According to HSE03, an isolated sheet of ordered W0.5Mo0.5S2 (in-plane uniaxial ε = +2%, ⊥ shortest lattice translation) has a computed bandgap energy of 2.09 eV.

At the DFT (PBE) level, Sc2V2CoCu in P4/mmm shows a computed bandgap energy of 0.00 eV.

At the r²SCANh level, Cs2SnClI5 in I4mm (at 1 GPa) shows a computed bandgap energy of 0.93 eV.

According to hybrid DFT (HSE06), Cd2OS in P3m1 has a computed bandgap energy of 0.56 eV.

According to TPSS, ordered ScTa0.5Nb0.5O4 in P2 (ε_[100] = -1.2%, uniaxial) has a computed bandgap energy of 3.80 eV.

At the PBE+D3(BJ) level, ordered GaSe0.625S0.375 in Cm (biaxially strained by -2.4% in the (100) plane) shows a computed bandgap energy of 1.43 eV.

At the hybrid DFT (HSE06) level, ordered SrZr0.5Ti0.5O3 in I4/m shows a computed bandgap energy of 4.11 eV.

At the DFT-LDA level, β-BiI shows a computed bandgap energy of 0.40 eV. In the lab, it shows a band gap of 0.09 eV (ARPES).

According to DFT (PBEsol), HgSnCO in R3m (+1.8% shear strain between [1-100] and [0001]) has a computed bandgap energy of 0.00 eV.

According to DFT (r2SCAN), TaNb2VO10 in Amm2 has a computed bandgap energy of 2.24 eV.

According to DFT (r2SCAN), Zr3NbN4 in I4/mmm has a computed bandgap energy of 0.00 eV.

According to DFT (PBEsol), an isolated sheet of TiSn3S8 (in the ZrSn3S8 lattice) has a computed bandgap energy of 0.48 eV.

At the PW91 level, ordered Hf0.5Zr0.25Ti0.25O2 in P-42m (biaxially strained by +2.4% in the (001) plane) shows a computed bandgap energy of 3.21 eV.

At the revPBE level, InAlSb2 in R3m (at 4 GPa) shows a computed bandgap energy of 0.80 eV.

According to HSE06@PBE, Ga2AlBN4 in Cm has a computed bandgap energy of 4.14 eV.

At the mBJ level, tetragonal PbTiO3 in P4mm (-2% biaxial strain in the (110) plane) shows a computed bandgap energy of 2.30 eV.

According to GW (G₀W₀@PBE), ordered Si0.5Ge0.5 in Pmma (shear strain of +1.8% between the [010] and [100] directions) has a computed bandgap energy of 0.74 eV. In the lab, Si0.5Ge0.5 (alloy, amorphous) shows an optical gap of 1.45 eV (film, hydrogenated a-Si,Ge:H, about 50 at.% Ge, glow discharge, Tauc plot).

At the DFT (PBEsol) level, CsW2N6 in Fd-3m (in the CsW2O6 lattice) shows a computed bandgap energy of 0.00 eV.

At the hybrid DFT (HSE06) level, ordered PbZr0.5Ti0.5O3 in P4mm shows a computed bandgap energy of 3.73 eV.

According to LDA (VWN), L12 PdFe3 in Pm-3m has a computed bandgap energy of 0.00 eV.

At the PBE+D3(BJ) level, Ag6AlBi in Pmm2 shows a computed bandgap energy of 0.00 eV.

According to HSE06@PBE, MoSeTe in P-6m2 has a computed bandgap energy of 1.14 eV.

According to vdW-DF-cx, a sheet of GeSb2S4 (+1% biaxial strain in its plane) has a computed bandgap energy of 0.00 eV.

At the r²SCAN0 level, Cs2LiLaCl6 in P4/mmm (biaxially strained by -2% in the (001) plane) shows a computed bandgap energy of 5.93 eV.